- Al2 As3 Ga2 P1 (Amm2, no. 38): DFT (PBEsol) (remark: doubtful) mean electronic relative permittivity 10.90
- Mg1 O4 Zn3 (I-42m, no. 121): DFT (PBEsol) (remark: doubtful) mean electronic relative permittivity 4.380, long-wavelength refractive index (mean over directions) 2.093
- Al2 B1 N3 (P6_3mc, no. 186): AM05 mean electronic relative permittivity 4.797, long-wavelength refractive index (mean over directions) 2.190, birefringence (extraordinary less ordinary index) -0.013
- Ge1 Hf1 O4 (P6_3mc, no. 186): r2SCAN meta-GGA mean electronic relative permittivity 2.213, long-wavelength refractive index (mean over directions) 1.488, birefringence (extraordinary less ordinary index) 0.002
- O5 Ta2 (Pmmn, no. 59), 6 GPa: DFT (PBE) mean electronic relative permittivity 5.377, long-wavelength refractive index (mean over directions) 2.319 [observed: O5 Ta2 (phase not stated) at ambient pressure: electronic permittivity 4.84 (from refractive index squared), refractive index 2.27 (at 488 nm)]
- Se1 Te2 Zn3 (I-4m2, no. 119), [001] axis strained uniaxially by +1.2%: DFT (PBEsol) (remark: doubtful) mean electronic relative permittivity 8.691
- MgO (Fm-3m): PBEsol+D3(BJ) mean electronic relative permittivity 3.212, long-wavelength refractive index (mean over directions) 1.792, birefringence (extraordinary less ordinary index) 0.000 [observed: electronic permittivity 2.964 (cubic), refractive index 1.74 (at 589 nm)]
- marcasite FeS2, under biaxial strain of +1% in the (001) plane: DFT-LDA (remark: doubtful) mean electronic relative permittivity 21.02, long-wavelength refractive index (mean over directions) 4.584 [observed: unstrained FeS2 (Pa-3): electronic permittivity 19.8 (298 K), refractive index 3.07]
- Br2 Ca1 (Pnnm, no. 58), using the CaCl2 cell parameters: DFT (PBEsol) mean electronic relative permittivity 3.679, long-wavelength refractive index (mean over directions) 1.918
- B3 N1 P2 (P3m1, no. 156): DFT (PBEsol) (remark: doubtful) mean electronic relative permittivity 8.442, long-wavelength refractive index (mean over directions) 2.905
- chalcopyrite ZnSiAs2 (I-42d), -3% biaxial strain in the (001) plane, other dimensions held: DFT (PBEsol) (remark: doubtful) mean electronic relative permittivity 12.53, long-wavelength refractive index (mean over directions) 3.539 [observed: unstrained ZnSiAs2 (I-42d): electronic permittivity 10.308 (in the basal plane), refractive index 3.1 (experimental value quoted from a compilation)]
- Al3AsSb2 (Imm2), -1% biaxial strain in the (001) plane: DFT (PBE) (remark: doubtful) mean electronic relative permittivity 11.43
- ScAlN2 (P4/mmm), -1.5% biaxial strain in the (100) plane: DFT (PBE) (remark: doubtful) mean electronic relative permittivity 9.247, long-wavelength refractive index (mean over directions) 3.041
- Mg1 Na1 Sb1 (P4/nmm, no. 129), under biaxial strain of -1.2% in the (001) plane: DFT (PBE) (remark: doubtful) mean electronic relative permittivity 9.486, long-wavelength refractive index (mean over directions) 3.080
- Ag2 O4 S1 (Fddd, no. 70), using the Na2SO4 cell parameters: DFT (PBE) mean electronic relative permittivity 3.762, long-wavelength refractive index (mean over directions) 1.940 [observed: unstrained Ag2 O4 S1 (Fddd): refractive index 1.758]
- cubic perovskite CsCdF3 (Pm-3m, no. 221), +2.4% [001]/[110] shear strain: DFT (PBEsol) mean electronic relative permittivity 2.644, long-wavelength refractive index (mean over directions) 1.626